r2SCAN gives Y2S2Se in Immm, #71 (+4.5% shear strain between [010] and [100]) (remark: without LO-TO splitting) a maximum zone-center phonon frequency (no LO-TO splitting) of 309 cm-1.
PBEsol gives RuIr2 in P-3m1, #164 an electron-phonon resistivity at 300 K of 6.5 μΩ-cm.
WC gives Zr2FeZn3 in R-3m, #166 a net spin moment of 0.00 μB per atom.
r2SCAN predicts that double perovskite Ba2HoSbO6 (remark: not the ground state) has a net spin moment of 0.40 μB per atom.
PBEsol gives ScKTe2 in P-3m1, #164 (on the lattice of ScAgTe2) (remark: doubtful) a static k value of 15.8.
AFQMC gives ZnAl2GeN4 in I-42m, #121 an E_coh per atom of 4.977 eV/atom.
HSE06+D3(BJ) predicts that LiH2N in P-421m has a volume per atom of 6.9 Å³/atom. Experimentally, LiH2N (I-4) has a volume of 8.13 Å³/atom (diffraction).
HSE06 predicts that Hf2Ti2P in P-3m1, #164 has a volume per atom of 19.2 Å³/atom.
r2SCAN gives SnSi2Ge2O9 in C2, #5 an electron effective mass of 1.76 m_e.
TPSS gives FeIr5 in Cmmm, #65 (+2.4% uniaxial strain along [100]) a near-Fermi-level density of states (DOS, window half-width ≈ 0.4 eV) of 1.043 states/eV per atom and a largest single-site spin moment (m_max) of 2.686 Bohr magnetons.
PBEsol predicts that Li5NBr2 in Immm (at 8 GPa) has a frequency of the lowest Γ-point optical mode (negative values denote imaginary frequencies) of 98.06 cm-1, an average ε∞ of 4.183 and a long-wavelength refractive index n∞ averaged over polarisation directions of 2.045.
r2SCAN predicts that CuLi in Pm-3m, #221 (remark: doubtful; without LO-TO splitting) has a maximum zone-center phonon frequency (no LO-TO splitting) of 392 cm-1.